Simulation summary

[HSE06] Na2Ca2C3O9 (Amm2): lattice parameter a = 4.954 angstrom, unit-cell parameter b = 11.04 angstrom, unit cell dimension c = 7.147 angstrom; vs experiment: a = 4.947, b = 11.032, c = 7.108 Å (diffraction, on the paper's own axes)
[PBEsol] nickel gallate (I41/amd), point defect Ti_Ga, 1 in every 8 substituted: lattice parameter a = 5.898 angstrom, unit cell dimension c = 8.334 angstrom, average distance from the dopant site to its 6 nearest neighbors = 1.980 angstrom, ΔV/V (per-atom volumes) = 0.652 %
[r2SCAN] Nb8V2Mo (C2/m): lattice parameter a = 15.21 angstrom, unit-cell parameter b = 4.566 angstrom, unit cell dimension c = 5.369 angstrom, density ρ = 8.383 g/cc, mean distance to the closest neighbouring atom = 2.725 angstrom, β angle of the conventional unit cell = 90.21 degrees
[r2SCAN] palladium (Fm-3m), point defect Re_Pd, 1 in every 27 substituted: lattice parameter a = 3.903 angstrom, average distance from the dopant site to its 12 nearest neighbors = 2.711 angstrom, ΔV/V (per-atom volumes) = -0.239 %
[HSE06] chromium selenide bromide, point defect Sb_Se in a sheet, 1 in every 12 substituted: lattice parameter a = 3.600 angstrom, unit-cell parameter b = 5.076 angstrom, thickness excluding van der Waals radii = 5.822 angstrom, average distance from the dopant site to its 4 nearest neighbors = 2.724 angstrom, relative change in area per atom = 0.336 %
[r2SCAN] Mg2ScPd (Cmcm): lattice parameter a = 3.935 angstrom, unit-cell parameter b = 9.823 angstrom, unit cell dimension c = 8.339 angstrom
[r2SCAN] rock-salt ZrN (Fm-3m), Lu substituting for Zr, 1 in 27: lattice parameter a = 4.590 angstrom, average distance from the dopant site to its 6 nearest neighbors = 2.311 angstrom, ΔV/V (per-atom volumes) = 0.288 %
[r2SCAN] V4Mo5 (C2/m): lattice parameter a = 9.324 angstrom, unit-cell parameter b = 4.303 angstrom, unit cell dimension c = 7.985 angstrom, density ρ = 8.703 g/cc, mean distance to the closest neighbouring atom = 2.636 angstrom, β angle of the conventional unit cell = 125.5 degrees
[r2SCAN] copper germanium telluride (Cm), point defect Co_Cu, 1 in every 10 substituted: lattice parameter a = 7.316 angstrom, unit-cell parameter b = 12.66 angstrom, unit cell dimension c = 4.294 angstrom, average distance from the dopant site to its 4 nearest neighbors = 2.544 angstrom, ΔV/V (per-atom volumes) = 0.120 %
[PBEsol] CrCoP (Pnma): lattice parameter a = 5.619 angstrom, unit-cell parameter b = 3.485 angstrom, unit cell dimension c = 6.562 angstrom; vs experiment: a = 5.765, b = 3.552, c = 6.682 Å (cell quoted from ICSD 622489, on the paper's own axes)
[PBEsol] NpAl3 (Pm-3m), point defect Zr_Np, 1 in every 8 substituted: lattice parameter a = 4.187 angstrom, average distance from the dopant site to its 12 nearest neighbors = 2.953 angstrom, ΔV/V (per-atom volumes) = -1.286 %
[r2SCAN] Ca2Pt3Sn (R-3m), Au substituting for Pt, 1 in 12: lattice parameter a = 5.671 angstrom, unit cell dimension c = 12.99 angstrom, average distance from the dopant site to its 12 nearest neighbors = 3.039 angstrom, ΔV/V (per-atom volumes) = 0.807 %
[HSE06] double perovskite La2ZnPtO6, point defect Se_O (site 3 of 3), 1 in every 24 substituted: lattice parameter a = 5.610 angstrom, unit-cell parameter b = 5.830 angstrom, unit cell dimension c = 9.733 angstrom, average distance from the dopant site to its 2 nearest neighbors = 2.320 angstrom, ΔV/V (per-atom volumes) = 4.111 %
[r2SCAN] Ag2ZnSiO4 (I-4), Ga substituting for Si, 1 in 4: lattice parameter a = 5.009 angstrom, unit cell dimension c = 8.364 angstrom, average distance from the dopant site to its 4 nearest neighbors = 1.840 angstrom, ΔV/V (per-atom volumes) = 1.336 %
[r2SCAN] post-perovskite magnesium metagermanate, point defect P_Mg, 1 in every 6 substituted: lattice parameter a = 2.855 angstrom, unit-cell parameter b = 9.719 angstrom, unit cell dimension c = 7.642 angstrom, average distance from the dopant site to its 8 nearest neighbors = 2.331 angstrom, ΔV/V (per-atom volumes) = 15.55 %
[r2SCAN] BaSr3Zr4O12 (Pm): lattice parameter a = 5.841 angstrom, unit-cell parameter b = 8.257 angstrom, unit cell dimension c = 5.862 angstrom
[r2SCAN] Ba8Pt2Pd3 (C2/m): lattice parameter a = 15.84 angstrom, unit-cell parameter b = 9.191 angstrom, unit cell dimension c = 7.932 angstrom
[r2SCAN] Rb2VF4 (I4/mmm), point defect Cs_Rb, 1 in every 8 substituted: lattice parameter a = 4.170 angstrom, unit cell dimension c = 13.96 angstrom, average distance from the dopant site to its 9 nearest neighbors = 2.994 angstrom, ΔV/V (per-atom volumes) = 1.531 %
[r2SCAN+D3(BJ)] Hf2Zr2NbS10 (P3m1), P substituting for S (site 4 of 10), 1 in 30: lattice parameter a = 3.597 angstrom, unit cell dimension c = 29.09 angstrom, average distance from the dopant site to its 3 nearest neighbors = 2.552 angstrom, ΔV/V (per-atom volumes) = -0.737 %
[r2SCAN] Ta4Al5 (I4/mmm), Sn substituting for Al (next to 8 Al and 4 Ta), 1 in 15: lattice parameter a = 8.890 angstrom, unit cell dimension c = 3.779 angstrom, average distance from the dopant site to its 12 nearest neighbors = 2.901 angstrom, ΔV/V (per-atom volumes) = 1.593 %
[r2SCAN] Pt2Pd2Sn (C2/m): lattice parameter a = 8.824 angstrom, unit-cell parameter b = 4.074 angstrom, unit cell dimension c = 6.202 angstrom, density ρ = 15.03 g/cc, mean distance to the closest neighbouring atom = 2.763 angstrom, β angle of the conventional unit cell = 134.3 degrees
[r2SCAN] In2Ga3Sb5 (F222): lattice parameter a = 3.163 angstrom, unit-cell parameter b = 7.940 angstrom, unit cell dimension c = 40.01 angstrom
[r2SCAN] Ga6AlAs7 (I-4m2), point defect Hg_Ga (site 3 of 3), Hg doping level: 8.33%: lattice parameter a = 4.007 angstrom, unit cell dimension c = 40.29 angstrom, average distance from the dopant site to its 4 nearest neighbors = 2.607 angstrom, ΔV/V (per-atom volumes) = 1.451 %
[r2SCAN] Hf2Ti4In2C (I4/mmm): lattice parameter a = 6.231 angstrom, unit cell dimension c = 8.147 angstrom, density ρ = 8.297 g/cc, mean distance to the closest neighbouring atom = 2.340 angstrom, minimum distance between any two atoms = 2.107 angstrom
[PBEsol] europium (P63/mmc): lattice parameter a = 3.797 angstrom, unit cell dimension c = 6.099 angstrom, density ρ = 6.629 g/cc, mean distance to the closest neighbouring atom = 3.755 angstrom, minimum distance between any two atoms = 3.755 angstrom; vs experiment: Eu (bcc, Im-3m): density = 5.245 g/cm³ (298 K)
[r2SCAN] Y3SeS2 (P-3m1): lattice parameter a = 3.961 angstrom, unit cell dimension c = 9.724 angstrom
[r2SCAN] C40 tantalum disilicide: lattice parameter a = 4.783 angstrom, unit cell dimension c = 6.556 angstrom; vs experiment: a = 4.784, c = 6.57 Å (hexagonal)
[HSE06] wurtzite-stannite Cu2HgSiS4, point defect C_S (site 3 of 3), C doping level: 6.25%: lattice parameter a = 7.627 angstrom, unit-cell parameter b = 6.542 angstrom, unit cell dimension c = 6.148 angstrom, average distance from the dopant site to its 4 nearest neighbors = 1.953 angstrom, ΔV/V (per-atom volumes) = -1.991 %
[r2SCAN] Cd7ZnSe5Te3 (Pm), point defect P_Se (site 2 of 5), 1 in every 10 substituted: lattice parameter a = 7.580 angstrom, unit-cell parameter b = 4.378 angstrom, unit cell dimension c = 14.47 angstrom, average distance from the dopant site to its 4 nearest neighbors = 2.515 angstrom, ΔV/V (per-atom volumes) = -0.939 %
[r2SCAN] LaPdZn (P31m), point defect Y_La, 1 in every 9 substituted: lattice parameter a = 7.453 angstrom, unit cell dimension c = 4.026 angstrom, average distance from the dopant site to its 11 nearest neighbors = 3.140 angstrom, ΔV/V (per-atom volumes) = -1.187 %
[r2SCAN] Pt2Ge (P31m), Be substituting for Ge (site 1 of 2), 1 in 9: lattice parameter a = 6.609 angstrom, unit cell dimension c = 3.612 angstrom, average distance from the dopant site to its 9 nearest neighbors = 2.479 angstrom, ΔV/V (per-atom volumes) = -1.916 %
[HSE06] Na3ScF6 (P21/c), Cl substituting for F (site 1 of 3), 1 in 24: lattice parameter a = 5.726 angstrom, unit-cell parameter b = 5.886 angstrom, unit cell dimension c = 9.913 angstrom, average distance from the dopant site to its 3 nearest neighbors = 2.541 angstrom, ΔV/V (per-atom volumes) = 3.332 %